First-principles data

revPBE predicts that rock-salt RbCl (Fm-3m) has a volume of 40.7 Å³ per atom. Measurements on it find a volume of 35.60 Å³/atom (diffraction). AM05 predicts that the Ca-Mg-Bi compound CaMg₂Bi₂ (P-3m1) has a volume of 29.7 Å³ per atom. In the lab, CaMg2Bi2 (P-3m1) shows a volume of 29.57 Å³/atom (173 K, diffraction). DFT (r2SCAN) gives epsilon-FeSi (P213) a lattice constant a of 4.445 Å. Measurements on it find a = 4.48 Å (fersilicite). r2SCAN+rVV10 gives Zn3In2S6 (P3m1) a formation energy of -0.81 eV per atom. revPBE predicts that KSbSe₂ (P-1) has a theoretical least direct gap of 1.46 eV. optB88-vdW predicts that K₂PdSe₁₀ (potassium palladium selenide) (Pbam) has a theoretical least direct gap of 0.61 eV. rev-vdW-DF2 predicts that Ge₂MnNa₂Se₆ (I4/mcm) (remark: in its own antiferromagnetic order) has a net magnetic moment of 0.00 μB per atom. revPBE predicts that Li2GeO3 (Cmc21) has an isotropic shear modulus of 40.5 GPa, an isotropic Young's modulus of 99.5 GPa, an isotropic Poisson's ratio of 0.229, an elastic constant C11 of 119 GPa, an elastic constant C12 of 34.2 GPa and an elastic constant C13 of 35.7 GPa. optB86b-vdW predicts that La2S3 (Pnma) has a volume of 24.6 Å³ per atom. Measurements on it find a volume of 25.78 Å³/atom (diffraction). vdW-DF3-opt2 predicts that Heusler Fe₂MnSi has a formation energy of -0.35 eV per atom. DFT (LDA) predicts that Sr₅Nb₄O₁₅ (strontium niobium oxide) (P-3c1) has a static dielectric constant of 48.0. When it is measured, the static permittivity is 40 (polycrystal, 93% dense, microwave resonator). DFT (LDA) predicts that aragonite-type strontium carbonate has a volume of 12.1 Å³ per atom. In experiments on it, the volume is 12.76 Å³/atom (diffraction). HSEsol gives xenotime terbium(III) phosphate (remark: without LO-TO splitting) a highest zone-center phonon frequency of 1088 cm⁻¹. Experiment gives it a highest zone-centre phonon of 1048 cm⁻¹ (295 K, micro-Raman). HSE06 with spin-orbit coupling gives Ta₂NiS₅ (tantalum nickel sulfide) (Cmcm) (at the r2SCAN+rVV10 geometry) a theoretical least direct gap of 0.44 eV. When Ta2NiS5 (Cmcm) is measured, the band gap is 0.3 eV (single crystal, 15 K, electronic Raman scattering). r2SCANh predicts that rock-salt rubidium iodide has a TO phonon at Γ of 74.4 cm⁻¹. As measured, it has a zone-centre TO phonon of 9.6 meV. PBE0 gives BaY₂ZnO₅ (barium yttrium zinc oxide) (Pnma) an electronic permittivity of 3.96.